MACE-MPA-0+D3(BJ) (machine-learned potential) predicts that MgBaC<sub>2</sub>O<sub>6</sub> (R-3) (remark: without LO-TO splitting) has a highest-frequency Γ mode without LO–TO splitting of 1405 1/cm. hybrid DFT (HSE06) predicts that ordered Si<sub>0.125</sub>Ge<sub>0.875</sub> (P-4m2) (at 8 GPa) (remark: without LO-TO splitting) has a highest-frequency Γ mode without LO–TO splitting of 439 1/cm. DFT (LDA) predicts that LiSrIrH6 (F-43m) (remark: without LO-TO splitting) has a highest-frequency Γ mode without LO–TO splitting of 2069 1/cm. DFT (PBEsol) gives rock salt scandium nitride (remark: without LO-TO splitting) a highest-frequency Γ mode without LO–TO splitting of 305 1/cm. Experimentally, ScN (Fm-3m) has a highest zone-centre phonon of 340.7 cm⁻¹ (film, spectroscopic ellipsometry).